formula & symmetry & method & shear modulus μ [GPa] & elastic modulus (E) [GPa] & negative ratio of transverse to axial strain & calculated density [g cm⁻³] & B [GPa] & AU & measured \\
\hline
Ba₆Pd₂Cu & C2/m, no. 12 & r2SCAN+rVV10 & 5.8 & 15.1 & 0.30 & 4.54 & 12.0 & 0.74 & - \\
LaScS₂ & R3̄m, no. 166 & r2SCAN & 48.2 & 123 & 0.28 & 4.83 & 92.3 & 2.0 & - \\
SmPO4 & P6422 & r2SCAN & 58.4 & 149 & 0.28 & 4.53 & 110 & 0.27 & SmPO4 (P21/c): shear modulus = 62 GPa (polycrystal), Young's modulus = 160 GPa (polycrystal), bulk modulus = 127 GPa (polycrystal) \\
Sr₂CuAgN & P4/mmm, no. 123 & r2SCAN & 31.2 & 79.6 & 0.27 & 5.51 & 57.8 & 0.70 & - \\